First-principles data

B4Se7Sr [Pmn21] by r2SCAN → calculated band-gap energy 2.63 eV
HgMg15S32Zn16 [I-4m2] by r2SCANh → volume 21.1 Å³ per atom
Er2Se4Sr [P2/m] by r2SCAN+rVV10 (remark: 4f levels left out) → calculated band-gap energy 1.55 eV
Cr3GaMg2S8(01-12) surface [R-3m] by r2SCAN+rVV10 → semilocal EA 4.84 eV, IE (semilocal DFT) 6.66 eV
LaNi5As3 [Cmcm] by r2SCAN → D_calc 8.21 g/cm3, E_hull (compound itself excluded from the hull) -26 meV atom⁻¹, crystal binding energy relative to isolated atoms 4.60 eV/atom, DOS at the Fermi level 0.71 per eV per atom
Ca2AlO3I [P4/nmm], ion: Mn2+ by a hybrid's calculation of manganese's light (HSE06 ΔSCF on r2SCAN+U's structure, scaled to measurement) → Mn²⁺ emission energy 1.899 eV
Al3Zr2 [Fdd2] by r2SCAN → D_calc 4.70 g/cm3, E_hull (compound itself excluded from the hull) 8 meV atom⁻¹, crystal binding energy relative to isolated atoms 5.00 eV/atom, DOS at the Fermi level 0.49 per eV per atom [expt.: density 4.7 g/cm³ (X-ray density)]
Pb4ZrTi3O12 [I4mm] by r2SCAN → D_calc 7.77 g/cm3, E_hull (compound itself excluded from the hull) 17 meV atom⁻¹, crystal binding energy relative to isolated atoms 5.83 eV/atom
Ba8Sr7Bi8CdIn8O48 [P1], (10-1) surface by r2SCAN (remark: may be polar) → surface energy γ 1.06 J/m²
Bi2GeO5 [Cmc21] by r2SCAN → minimum site-exchange energy of two unlike atoms 1.84 eV
GeLaSc(0 0 1) surface [I4/mmm] by r2SCAN → surface energy γ 0.63 J/m²
Ag4Sc(2 3 1) surface [I4/m] by r2SCAN → surface energy γ 1.30 J/m²
ReRuTi2 [P4/mmm] by r2SCAN → magnetic moment 0.00 Bohr magnetons per atom
CdO8Zn7(10-10) surface [P3m1] by the study of adsorption in HSE06 (starting from r2SCAN's structures) → E_ad of H using HSE06 -0.45 eV
Bi2Ca2Te5 [P-3m1] by rev-vdW-DF2 → formation energy -0.86 eV/atom
AgNa3O6Sn2 [C2/m], ion: O, by: vacancy, directions: 3 by a learned potential (on structures that it relaxed and DFT didn't) → 3D percolation barrier for oxygen vacancy hopping, computed with a machine-learning force field (MLFF) 2.43 eV